Formula, Space group, Theory, Remark, Result, experiment
Ra₂LaNbO₆, C2/m, GW (G0W0 from r2SCAN), -, theoretical VBM–CBM gap 4.75 eV, -
NaHoIn₆, Fm3̄m, "a learned potential, Reuss's bound at 300 K, on a structure that the potential relaxed and DFT didn't", -, "KR (300 K, MLIP) 44.5 GPa", -
AgScS2, R-3m, HSE06, -, theoretical direct gap Eg^dir 2.89 eV, -
LaRhAsO, P4/nmm, r2SCAN, the magnetic order is undecided, largest atom-resolved magnetic moment 0.24 Bohr magnetons; saturation magnetisation μ_0M_s 0.05 T; absolute DOS spin polarization at EF 39 %; FM stabilisation energy against the most favourable competing order 0.0 meV per magnetic atom, -
cobalt diphosphide (CoP₂), P2₁/c, r2SCAN, -, crystallographic density Dx 5.17 g/cc; decomposition energy ΔEd (compound minus competing phases) -10 meV per atom; cohesion energy 4.35 eV atom⁻¹, "density = 5.08 g/cm³ (monoclinic, 300 K)"
RbGaSe₂, C2, r2SCAN, -, crystallographic density Dx 4.28 g/cc; decomposition energy ΔEd (compound minus competing phases) 73 meV per atom; cohesion energy 3.24 eV atom⁻¹, -
SrAuAl, I4₁md, r2SCAN, -, formation energy -0.64 eV atom⁻¹, -
Na₂As₂SeS₃, P1, HSE06, -, theoretical direct gap Eg^dir 2.03 eV, -
Ti₃W₂Zn, P3̄m1, r2SCAN, -, formation energy 0.01 eV atom⁻¹, -
Tl₂TiO₃, Pnma, r2SCAN+rVV10, -, average volume per atom 18.6 Å³ per atom, -
silver(II) oxide (AgO), P2₁/c, r2SCAN, -, formation energy -0.16 eV atom⁻¹, "formation enthalpy = -5.8 kcal/mol for Ag2O2, or -0.0629 eV/atom (298 K)"
C15 ZrFe2, Fd-3m, PBE, -, formation energy -0.30 eV atom⁻¹, "formation enthalpy = -75 kJ/mol, or -0.2591 eV/atom (298.15 K, value recommended from a review of earlier thermodynamic measurements)"